r²SCAN run on O₈SiZr₃ (I-42m, #121) finished: enthalpy of formation = -3.54 eV per atom
r²SCAN, for the best-conducting or the mean polarisation run on Ba3AgBi4O12 (Im-3m) finished: lowest plasmon energy (best-conducting or mean polarization) = 1.84 eV
r²SCAN run on Al₁₀F₃₆MgNiTl₂ (P-1, #2) finished: crystallographic density D_x = 3.92 g/cc, decomposition energy (negative if stable) = 11 meV per atom, cohesive energy of the solid = 5.18 eV per atom
HSE06+D3 run on BS (boron monosulfide) (C2/m, #12) finished: mean atomic volume = 13.5 Å^3/atom
r²SCAN+rVV10 run on BaMgO₇Te₂ (Ama2, #40) finished: mean atomic volume = 13.9 Å^3/atom [lab value: volume 14.04 Å³/atom (296 K, diffraction)]
the Bethe-Salpeter equation (on r²SCAN's bands) run on TlGa3Al4I16 (P2), gap: HSE06 finished: E_b^BSE (lowest singlet exciton) = 0.622 eV, energy offset ΔE of the lowest optically bright exciton from the lowest singlet state = 24 meV, splitting between the lowest singlet and the first non-dark singlet = 23 meV, total oscillator strength density of the lowest-lying bright exciton = 0.28 per nm³, first bright exciton's oscillator strength in its most strongly absorbed polarisation = 0.8 per nm³, singlet–triplet energy gap ΔE_ST = 608.4 meV
r²SCAN run on BaMgPt2O6 (Pnma), (101) surface (remark: may be polar) finished: surface energy per unit area = 1.15 J/m^2
r²SCAN run on AgLi₂TaTe₄ (P2/m, #10) finished: crystallographic density D_x = 6.75 g/cc, decomposition energy (negative if stable) = 124 meV per atom, cohesive energy of the solid = 3.41 eV per atom, N(E_F) = 0.12 per eV per atom
HSE06 run on C₈GeSi₇ (P-4m2, #115) finished: magnetization M = 0.00 μB/atom
GGA-PBEsol run on MoS₆SnTa₂ (P6₃22, #182) (remark: without LO-TO splitting) finished: highest-frequency Γ mode without LO–TO splitting = 412 cm-1
r²SCAN run on MoCrB2 (Amm2), (015) surface finished: surface energy per unit area = 3.11 J/m^2
r²SCAN with the gap of HSE06, with independent particles run on BaNSbSr₂ (P6₃/mmc, #194), gap: HSE06 finished: thickness for OD 3 at 193 nm = 70 nm, film n at 193 nm = 1.18, film extinction coefficient at 193 nm = 1.59
HSE06 run on As₄CaGa₂Si₂ (R-3m, #166), carriers: electrons finished: smallest principal electron effective mass (HSE06) = 0.28 m_0, HSE06 conduction-band effective mass in the heavy-mass direction = 0.30 m_0, assured m*_DOS,e (HSE06) = 0.65 m_0, N_v*K* (electrons, HSE06) = 3.3, assured N_v*K* for electrons (HSE06) = 3.3, smallest HSE06 direct gap between the first and second conduction bands near the band edge = 0.32 eV
Boltzmann equation in r²SCAN run on BiErO₄ (P2/c, #13) finished: fraction of the phonon thermal conductivity carried by interband tunneling at room temperature (r2SCAN BTE) = 12.54 %, κ_ph anisotropy ratio (max/min, 300 K, r2SCAN-BTE) = 1.42, lattice contribution to the thermal conductivity along the least conducting axis at room temperature, calculated by solving the BTE with the r²SCAN functional = 2.41 W/(m·K), mean fractional phonon linewidth at room temperature from r²SCAN Boltzmann transport calculations = 3.63 %, average lattice thermal conductivity at room temperature (r2SCAN) = 2.9 W/(m·K)
r²SCAN run on CrFe₁₄Si₇Ti₆ (R-3, #148) finished: crystallographic density D_x = 7.00 g/cc, cohesive energy of the solid = 5.09 eV per atom
r²SCAN run on kyanite (Al₂O₅Si) finished: high-frequency relative permittivity = 2.92, minimum optical phonon frequency at q = 0 = 179 cm-1, highest zone-centre phonon wavenumber with the longitudinal-optical (LO) correction = 1095 cm-1, mean wavenumber of the polar vibrational modes = 458 cm-1